orthorhombic PbH3Br (Cmc21), at 7.5 gigapascals by DD-r2SCANH => calculated minimum direct band gap 4.378 eV
MgPb2ZnTe4 (I-4) by DD-r2SCANH => calculated minimum direct band gap 2.188 eV
Mo3Se2S2Te2 (Cm) by HSE06 => calculated minimum direct band gap 1.744 eV, harmonic mean of the directional hole effective masses 0.910 m₀
orthorhombic SnClI (Pnma), ε_[010] = -1%, uniaxial by HSE06@PBE => calculated minimum direct band gap 3.139 eV
rutile HfO2 by SCAN => calculated minimum direct band gap 4.436 eV; vs experiment: HfO2 (monoclinic, P21/c): smallest direct gap 5.61 eV (powder, 300 K, diffuse reflectance)
rhombohedral HgMg4Se2Te3 (R3m), ε_[11-20] = +0.8%, uniaxial by GW (G₀W₀@r2SCAN) => calculated minimum direct band gap 1.798 eV
rhombohedral K2CdSnI6 (R3), +1% biaxial strain parallel to (0001) by HSE06 => calculated minimum direct band gap 2.350 eV, harmonic mean of the directional hole effective masses 0.740 m₀, strain energy E_s 0.660 meV atom⁻¹, average in-plane stress (tensile positive) 0.252 GPa
SnSiSSe3 (P21/m), on the lattice of SnGeSSe3 by HSE06+D3 => calculated minimum direct band gap 1.560 eV
thortveitite-type Zn2V2O7, shear strain of +1.8% between the [010] and [100] directions by HSE06 => calculated minimum direct band gap 4.078 eV, harmonic mean of the directional hole effective masses 1.914 m₀, strain energy E_s -4.559 meV atom⁻¹, shearing stress -1.654 GPa
SnBr2 (Pnma), +3% uniaxial strain along [001], other dimensions held by evGW@r2SCAN => calculated minimum direct band gap 3.912 eV; vs experiment: unstrained SnBr2 (Pnma): band gap 3.4 eV (powder, 300 K, diffuse reflectance)
rhombohedral CaLi4Sb2 (R-3m) by WC => calculated minimum direct band gap 1.564 eV
Cd2Al2O5 (R3m) by HSE06 => calculated minimum direct band gap 1.979 eV
tetragonal Cs2TlCl5 (I4mm), ε_[110] = -1.5%, uniaxial by LAK => calculated minimum direct band gap 2.654 eV
GaNbO4 (C2/m), +1.5% biaxial strain in the (001) plane by r2SCAN => calculated minimum direct band gap 4.205 eV
tetragonal Ga4AlAs5 (I-4) by LDA => calculated minimum direct band gap 0.806 eV; vs experiment: Al0.2Ga0.8As (alloy, F-43m): band gap 1.76 eV (film, low temperature, -400 mV bias, photocurrent onset)
orthorhombic Rb2SnSb2 (Ibam) by BEEF-vdW => calculated minimum direct band gap 0.613 eV